Calculated properties

1. PtNi2CuAl4 (P4mm): DFT-PBEsol cell volume per atom 12.7 Å^3/atom
2. Pt2AuSn4 (R-3m), +2% biaxial strain in the (0001) plane: DFT (r2SCAN) cell volume per atom 22.7 Å^3/atom
3. C2N2S2Se (Pnma), P = 1.5 GPa: r²SCAN+D4 cell volume per atom 17.7 Å^3/atom [lab value: C2N2S2Se (Pnma) at ambient pressure: volume 20.37 Å³/atom (diffraction)]
4. V2MoIr9 (P4/mmm): DFT-PBEsol cell volume per atom 13.9 Å^3/atom
5. K2ReF6 (P-3m1): DFT-PBEsol cell volume per atom 14.9 Å^3/atom [lab value: volume 15.34 Å³/atom (diffraction)]
6. Mo7Co6 (R-3m): hybrid DFT (HSE06) cell volume per atom 12.7 Å^3/atom
7. WMoC (Pca21), -1.6% uniaxial strain along [001]: DFT (r2SCAN) cell volume per atom 12.4 Å^3/atom
8. HfNi7 (P-6m2): DFT (r2SCAN) (remark: doubtful) cell volume per atom 11.6 Å^3/atom
9. Sc2ZrNiCu2Al3 (Amm2), under biaxial strain of +2.25% in the (100) plane: DFT (r2SCAN) cell volume per atom 16.4 Å^3/atom
10. TaRuSi (Pnma): PET-OMat-S (machine-learned potential) cell volume per atom 14.9 Å^3/atom
11. In4NAs3 (P3m1), uniaxial [0001] strain of +2%: DFT (r2SCAN) cell volume per atom 25.3 Å^3/atom
12. C9H4ClN3S2 (P21/c): r²SCAN+D3(BJ) cell volume per atom 12.6 Å^3/atom